Calculated properties

a tetragonal GeSi2(110) slab (space group I41/amd, #141) (8.3-Å-thick slab passivated with hydrogen) was studied in HSE, where its film thickness t between the outermost non-hydrogen atom centers equals 6.862 Å and its minimum pair distance r_min (H atoms omitted) equals 2.337 Å.

Within r²SCAN, a hexagonal Co2AgAl(11-20) slab (space group P-6m2, #187) (5.3 Å slab) is found to have a γ_surf of 1.47 J/m2.

monoclinic TiMo2NbC4 (space group C2/m, #12) was studied in WC, where its DOS near EF (about ±0.2 eV) equals 0.274 states/eV per atom.

Within GGA-PBEsol, a neutral Ba monovacancy in tetragonal Ba2CuGa3Al4 (space group P-4m2, #115) (30-atom supercell) is found to have a DOS near EF (about ±0.4 eV) of 0.394 states/eV per atom.

Within r²SCAN, neutral C at an interstitial site in tetragonal CrRh6Sn (space group P4/mmm, #123) (32-atom supercell) is found to have a maximum atomic displacement in the host lattice of 0.080 Å.

Within HSE06+D3, a two-dimensional crystal of monoclinic LiTlCl4 (space group C2/m, #12) (3L) is found to have an average distance from each atom to its closest neighbor of 2.493 Å, a thickness d from the bottommost to the topmost atom of 14.96 Å and an average interlayer spacing of 6.005 Å.

Within HSE, YSc2AlN4 (space group Cmmm) is found to have a calculated maximum bandgap in the neighbourhood of the Fermi energy of 1.203 eV and a calculated energy separation between the highest filled and lowest empty states of 1.203 eV.

a monoclinic Be2HgZn3S6(100) slab (space group C2, #5) (11.1 Å slab) was studied in DFT-LDA, where its conduction band minimum below the vacuum level equals 4.09 eV.

Within HSEsol, GeO (space group Pca21) is found to have an electron band mass of 0.84 m_e.

LiLa2MoO6 (space group P21/c) was studied in r²SCAN, where its maximum atom-resolved spin moment equals 0.555 μB.

Within GGA-PBEsol, Cd substituting for Zn in SrZnCl4 (space group C2/c) (1 in 4) is found to have an a of 9.201 Å, a b-axis lattice constant of 14.24 Å, a c lattice constant of 6.505 Å, a ⟨dNN⟩ (dopant site, 4-fold coordination) of 2.464 Å and a change in average atomic volume of 2.028 %.

Within GGA-PBEsol, a neutral K vacancy (4-fold site) in K3TcC4N4O2 (space group P-1) (28-atom cell, from the pure elements) is found to have a formation energy of 4.62 eV.

A neutral Se-on-Te antisite (site 1 of 2) in Nb2SSeTe2 (space group P3m1) (24-atom cell) was studied in r²SCAN+D3(BJ) (remark: doubtful: the cells may differ in a second way, such as a distortion that only some of them made, so their differences needn't come from the stated change), where its DOS near EF (about ±0.4 eV) equals 0.596 states/eV per atom.

Within HSE, a monoclinic AlNbO4(110) slab (space group C2/c, #15) (8.6 Å slab) is found to have an ionization potential of 7.24 eV.

Within r²SCAN, the (100) surface of UOS (space group P4/nmm) (7.5 Å film) is found to have a total magnetic moment per atom of 0.67 μ_B/atom.

Within GGA-PBEsol, a neutral O monovacancy in tetragonal La2BiO2 (space group I4/mmm, #139) (25-atom supercell) is found to have a DOS near EF (about ±0.4 eV) of 0.300 states/eV per atom.

Within GGA-PBEsol, monoclinic EuGa (space group C2/m, #12) is found to have an average volume per atom of 23.9 Å^3/atom. Experimentally, EuGa (P-1) has a volume of 27.53 Å³/atom (diffraction).

Within r²SCAN+D4, a neutral Zn vacancy (next to 1 As and 3 Br) in Zn3AsBr2I (space group Pm) (28-atom cell) (remark: doubtful: the moment doesn't fit the electron count, so bands are partly filled on this k-mesh) is found to have a net μ_spin per cell of 1.63 μB and a maximum atom-resolved spin moment of 0.493 μB.

MgAg8In2 (space group C2/m) was studied in GGA-PBEsol (remark: without LO-TO splitting), where its ω_max(Γ) equals 231 cm⁻¹.

a monoclinic MgZn3SeTe3(010) slab (space group Cm, #8) (6.4 Å slab) was studied in BEEF-vdW, where its conduction band minimum below the vacuum level equals 3.68 eV.

Within LAK, monoclinic Mg4Te3S (space group Cm, #8) is found to have a heat of formation of -1.10 eV atom⁻¹.

Within HSE, monoclinic CsRbH2Br2Cl2 (space group C2, #5) is found to have a calculated energy gap of 5.49 eV.

Within GGA-PBEsol, trigonal CsAgSnCl6 (space group P312, #149) is found to have a bulk modulus B of 14 GPa.

hexagonal Ta2Co3Sn (space group P63/mmc, #194) was studied in PET-OMat-S (machine-learned potential), where its G_VRH equals 76.29 GPa, its VRH Young's modulus equals 202.5 GPa, its elastic modulus C11 equals 313.7 GPa, its elastic modulus C12 equals 121.6 GPa, its elastic modulus C13 equals 139.9 GPa and its elastic modulus C33 equals 329.2 GPa.

a tetragonal Pt5Al(110) slab (space group P4/mmm, #123) (7.9 Å slab) was studied in mBEEF (remark: doubtful), where its DOS near EF (about ±0.2 eV) equals 0.914 states/eV per atom.

a monoclinic Sc3Se2S2(001) slab (space group C2/m, #12) (19.1 Å slab) was studied in r²SCAN, where its vacuum work function equals 4.27 eV.

Within HSE, a Pd atom occupying a Si lattice site (6-fold site) in γ-Si3N4 (Pd doping level: 4.17%) is found to have a calculated maximum bandgap in the neighbourhood of the Fermi energy of 4.067 eV and a calculated energy separation between the highest filled and lowest empty states of 4.067 eV. Measurements on undoped Si3N4 (γ, spinel, Fd-3m) find a band gap of 5.05 eV (direct).

Within SevenNet-0 (machine-learned potential), hR24-WB3 is found to have a frequency of the lowest Γ-point optical mode (negative values denote imaginary frequencies) of 121.7 cm⁻¹.

Within rev-vdW-DF2, a two-dimensional crystal of monoclinic Hf4S5SeTe2 (space group Pm, #6) (2L) is found to have a calculated energy gap of 0.00 eV.

MgScCo4B4 (space group P4/mmm) was studied in r²SCAN+rVV10, where its DOS near EF (about ±0.4 eV) equals 0.388 states/eV per atom.

Within GGA-PBEsol, trigonal SrSnTeO6 (space group P312, #149) is found to have a heat of formation of -1.86 eV atom⁻¹.

A Cl atom occupying an O lattice site in monoclinic Nb2O2F3 (space group C2/c, #15) (substituted fraction x = 1/8) was studied in r²SCAN+D3(BJ), where its DOS near EF (about ±0.4 eV) equals 0.303 states/eV per atom.